DFT results

DFT (LDA) gives a sheet of Mo2S3Se (under an in-plane biaxial strain of -0.8%) (remark: without LO-TO splitting) a top zone-centre optical mode of 465 cm^-1.
PBE+D3(BJ) gives monoclinic NbS4W (#8) (under biaxial strain of -2.4% in the (100) plane) a longest S–neighbour distance in the first coordination sphere of 2.442 Å and an ε⊥ (normal to the (100) plane) of 0.708 %.
GW (G0W0 from PBE) gives tetragonal O3SrTi (#99) a theoretical energy band gap of 3.38 eV. In experiments on O3SrTi (cubic perovskite), the band gap is 3.25 eV (indirect).
SevenNet-0 (machine-learned potential) predicts that a sheet of BiClTe (uniaxially strained by +1.6% along a shortest lattice vector, transverse dimensions unchanged) (remark: without LO-TO splitting) has a top zone-centre optical mode of 169 cm^-1.
DFT (LDA) predicts that ST12 Ge has a volume per atom of 20.0 Å3/atom. Measurements on it find a volume of 20.45 Å³/atom (diffraction).
LDA (VWN) predicts that cubic SiSn (#216) (remark: doubtful: it includes the strain energy of another functional's geometry) has a relative total energy (R-3m phase taken as zero) of -80.08 meV atom⁻¹.
PET-OMat-S (machine-learned potential) gives trigonal Pb7Zr10 (#162) (remark: without LO-TO splitting) a top zone-centre optical mode of 213 cm^-1.
PET-OMat-S (machine-learned potential) gives Al6As2PSb3 (Cm) (+2.25% shear strain between [100] and [010]) an energy relative to the unstrained structure of 1.394 meV atom⁻¹ and a τ of 0.773 GPa.
SevenNet-l3i5 (machine-learned potential) predicts that rhombohedral AuLuSSe (#160) has a volume per atom of 26.4 Å3/atom.
DFT-PBE gives orthorhombic Co2O4Ru (#74) (+2% strain along [010], no Poisson relaxation) a mean NN distance of 1.961 Å, a distance from cobalt to the closest atom in its first coordination shell of 1.943 Å and a longest Co–neighbour distance in the first coordination sphere of 1.981 Å.
PBE+D3(BJ) predicts that trigonal GaIn3Se4 (#156) ([11-20] axis strained uniaxially by +1%) has a theoretical direct band gap of 0.254 eV.
DFT-PBEsol gives trigonal AlCuNi (#156) (under biaxial strain of +2.4% in the (10-10) plane) an electronic density of states at the Fermi level N(EF) of 0.516 states/eV per atom, an average Fermi velocity of 5.124 10⁵ m/s, an energy relative to the unstrained structure of 10.04 meV atom⁻¹ and an average in-plane stress (tensile positive) of 5.380 GPa.
DFT-PBE predicts that trigonal MoO6PbSn (#149) (remark: doubtful) has a conduction-band effective mass of 0.64 mₑ.
DFT-PBEsol gives monoclinic As3PTa2 (#8) ([001] axis strained uniaxially by +1%) a longest As–neighbour distance in the first coordination sphere of 2.985 Å and a ⟨ε⊥⟩ of -0.217 %.
DFT-PBE predicts that cubic ReRuV2 (#225) (in the Ta2ReRu lattice) (remark: doubtful) has a spin polarisation near the Fermi level of 9.89 %.
DFT-PBEsol predicts that SiGe3 (P3m1) (+3% biaxial strain in the (0001) plane) has a volume per atom of 23.1 Å3/atom.